Calculated properties

monoclinic lithium protactinium phosphide (LiPaP2) (space group P21/c, monoclinic) | r2SCAN+rVV10 | total magnetic moment per atom 0.00 μB per atom
monoclinic ScI3Cl2 (space group C2/c, monoclinic) | r2SCAN+rVV10 | minimum optical vibrational frequency 32 cm^-1 | highest zone-centre vibrational frequency including the LO shift 348 cm^-1
NaSrHg2Sn2 (space group P-6m2) | PBEsol with the coupling to phonons | linear specific heat coefficient 9.95 mJ/(mol K²)
orthorhombic TlSnBi intermetallic (space group Imm2, orthorhombic) | r2SCAN | heat of formation 0.10 eV/atom
orthorhombic uranium oxide (UO3) (space group Cmmm, orthorhombic) | r2SCAN+rVV10 | total magnetic moment per atom 0.00 μB per atom
Ba2TaSbO6 (space group Fm-3m) | r2SCAN+rVV10 | volumetric mass density 7.31 g/cm³ | formation energy with respect to competing phases 119 meV per atom | atomisation energy per atom 6.05 eV/atom
rhombohedral ScCl3O6 (space group R32, rhombohedral) | r2SCAN | heat of formation -0.69 eV/atom
tetragonal Na3BH4 (space group I-4m2, tetragonal) | r2SCAN | volumetric mass density 1.00 g/cm³ | formation energy with respect to competing phases 92 meV per atom | atomisation energy per atom 2.57 eV/atom | total density of states (TDOS) at EF 0.15 per eV per atom
triclinic TiGe2TeF6 (space group P1, triclinic) | r2SCAN+rVV10 | heat of formation -2.41 eV/atom
PbHfO3 (space group R3m) | r2SCAN | total magnetic moment per atom 0.00 μB per atom
zinc blende LiF | r2SCAN+rVV10 | atomic volume 9.8 Å³/atom; vs expt.: LiF (Fm-3m): volume = 8.17 Å³/atom (diffraction)
tetragonal Pd2Cd2In intermetallic (space group P4/mbm, tetragonal) | PBEsol, fully quasi-harmonic | PBEsol orientation-averaged coefficient of linear thermal expansion α at 300 K in the full quasiharmonic approximation 13.7 ×10⁻⁶ K⁻¹
Lu2Se2ClF (space group Cmcm) | r2SCAN+D4 | total magnetic moment per atom 0.00 μB per atom
rhombohedral BiI3 (space group R-3) | r2SCAN+rVV10 | frequency of the softest optical mode at the Brillouin-zone center 36 cm^-1 | highest zone-centre vibrational frequency including the LO shift 150 cm^-1 | minimum eigenvalue of the static dielectric tensor 6.05
trigonal CdGeO3 (space group P-31c, trigonal) | a calculation of effective masses (r2SCAN on HSE06's structure, without spin-orbit coupling) | mh* along the lightest direction 2.24 m_0 | effective hole mass mh* along the direction of largest mass 4.19 m_0 | VB1–VB2 splitting at the VBM 0.03 eV | smallest vertical gap to the next band up among states near the conduction band edge 2.57 eV | minimum energy spacing between the highest and second-highest valence bands near the band edge 0.00 eV | magnitude of the exchange splitting of the conduction band edge 0.00 eV
tetragonal sodium strontium tantalum oxide (Na2SrTa2O7) (space group I4/mmm, tetragonal) | r2SCAN | volumetric mass density 6.41 g/cm³ | formation energy with respect to competing phases 20 meV per atom | atomisation energy per atom 6.26 eV/atom
rhombohedral LaAlO3 (space group R-3c) | r2SCAN | total magnetic moment per atom 0.00 μB per atom
monoclinic titanium phosphide (TiP2) (space group C2/m, monoclinic) | r2SCAN | heat of formation -0.70 eV/atom
monoclinic rhodium iridium sulfide (RhIrS3) (space group P2/c, monoclinic) | r2SCAN | volumetric mass density 8.23 g/cm³ | formation energy with respect to competing phases -3 meV per atom | atomisation energy per atom 4.85 eV/atom
tetragonal potassium barium tungsten oxide (K4Ba5W7O28) (space group P-4, tetragonal) | r2SCAN | total magnetic moment per atom 0.00 μB per atom
thortveitite-type Sc2Ge2O7 | r2SCAN | volumetric mass density 4.20 g/cm³ | formation energy with respect to competing phases 10 meV per atom | atomisation energy per atom 6.01 eV/atom
monoclinic lanthanum yttrium osmium bromide (La2Y2OsBr4) (space group C2/c, monoclinic) | r2SCAN | heat of formation -1.48 eV/atom
rhombohedral cesium rubidium silver antimonide (Cs2Rb3AgSb2) (space group R-3m, rhombohedral) | r2SCAN+rVV10 | frequency of the softest of the zone-centre optic and cell-doubling modes from r2SCAN with van der Waals interactions 3 cm^-1
rhombohedral sodium aluminum sulfide (NaAlS2) (space group R-3m, rhombohedral) | r2SCAN+rVV10 | volumetric mass density 2.68 g/cm³ | formation energy with respect to competing phases 17 meV per atom | atomisation energy per atom 4.15 eV/atom